Calculated properties

Within HSE06, Zn2Hg2S3Se (Pm) (remark: doubtful) is found to have a mh* (harmonic average over directions) of 0.639 mₑ. Within HSEsol+SOC, Y2Co3Ge (R-3m) is found to have a mean density of states in a window of roughly ±0.4 eV centred on EF of 0.481 states/eV per atom. The (110) surface of Nb4VIr5 (P4/mmm) (6.0 Å film) was studied in HSE06, where its work function φ equals 4.56 eV. A neutral C vacancy defect (next to 3 Ta and 3 W) in Hf2Ta2WC5 (R-3m) (40-atom cell, μi = μi(pure element)) was studied in PET-OMAD-S (machine-learned potential), where its formation energy E_f equals -0.27 eV. Within PBEsol, Zr3Ni4Si2 (P-62m) is found to have a lowest optical-branch frequency at the BZ center (negative for an imaginary mode) of 119.7 cm⁻¹. Ba2CuWO6 (I4/mmm) was studied in r2SCAN, where its largest local magnetic moment (spin contribution) equals 0.711 μ_B. A neutral Li interstitial in CsLaPbF6 (P3) (27-atom cell) was studied in GAM, where its total magnetization of the cell equals 1.002 μ_B and its largest local magnetic moment (spin contribution) equals 0.190 μ_B. Ca2PdAuAl2Ge2 (Pm) was studied in r2SCAN, where its mean density of states in a window of roughly ±0.4 eV centred on EF equals 0.288 states/eV per atom. Si substituting for Se (site 2 of 2) in NbSe2 (P63/mmc) (1 in 32) was studied in r²SCAN+D3(BJ) (remark: doubtful), where its substitutional energy equals 2.62 eV. The (110) surface of MgZrZn2 (Fm-3m) (11.5 Å film) was studied in HSEsol, where its work function φ equals 4.40 eV. A neutral Zn-on-Al antisite in ZnAl (P4/nmm) (Zn-rich limit, 32-atom supercell) was studied in PBEsol, where its formation energy E_f equals 0.11 eV. Within SCAN, In2Ga2BAs5 (R3m) is found to have a mean density of states in a window of roughly ±0.4 eV centred on EF of 0.043 states/eV per atom. Within LDA, neutral B in an interstitial position in Y6Ge2As3Se (P-1) (36-atom cell, μi = μi(pure element)) (remark: doubtful: it includes the strain energy of another functional's geometry) is found to have a formation energy E_f of 0.23 eV. MoRu2Ni2(110) (I4mm) (3.7 Å thin film) was studied in HSE06, where its mean density of states in a window of roughly ±0.2 eV centred on EF equals 0.787 states/eV per atom. Within HSE06, Ti2CoCu(110) (Fm-3m) (4.2 Å thin film) (remark: doubtful: it includes the strain energy of another functional's geometry) is found to have a γ_surf of 1.72 J/m^2. A neutral Si-on-Ni antisite in Rh4NiSi2 (R-3m) (28-atom cell, from the pure elements) was studied in MACE-MPA-0 (machine-learned potential), where its formation energy E_f equals -1.47 eV. Within PBE0, Hf on the Cu site in chalcopyrite copper indium sulfide (I-42d) (1-in-8 replacement) (remark: doubtful: the cell isn't fully relaxed) is found to have a computed largest gap near EF of 1.090 eV, a computed gap between the highest occupied and lowest unoccupied levels of 0.000 eV, a total magnetization of the cell of 0.750 μ_B and a largest local magnetic moment (spin contribution) of 0.371 μ_B. In experiments on undoped CuInS2 (chalcopyrite, I-42d), the band gap is 1.53 eV (single crystal, 300 K, spectroscopic ellipsometry). Within HSE06, a neutral Mn vacancy defect in α-PbO2-type manganese(II) fluoride (24-atom supercell) is found to have a computed largest gap near EF of 2.814 eV, a computed gap between the highest occupied and lowest unoccupied levels of 2.814 eV, a total magnetization of the cell of 3 μ_B and a largest local magnetic moment (spin contribution) of 4.431 μ_B. Measurements on undoped MnF2 (rutile, P42/mnm) find a band gap of 9.0 eV. Within PBEsol, BaPdCl4 (Pbcn) is found to have an enthalpy of formation of -1.59 eV per atom. Within r2SCAN, Li substituting for Na in KNaRu2O6 (C2/c) (25% Li) (remark: not the ground state) is found to have a computed largest gap near EF of 0.871 eV and a computed gap between the highest occupied and lowest unoccupied levels of 0.871 eV. MgAg5Zn2 (I4/mcm) was studied in r²SCAN-L, where its mean density of states in a window of roughly ±0.4 eV centred on EF equals 0.269 states/eV per atom. A (010)-oriented film of TaRu (around 10 angstroms thick, outermost ruthenium swapped out for copper) was studied in HSE12s, where its computed E_gap equals 0.00 eV. Within r2SCAN, V3C2(010) (Cmcm) (18.6 Å thin film) is found to have a γ_surf of 3.95 J/m^2. Within PBEsol, Sb substituting for Sn (next to 3 Ag and 6 Lu) in LuAgSn (P31m) (1 in 9) is found to have a substitutional energy of -0.10 eV.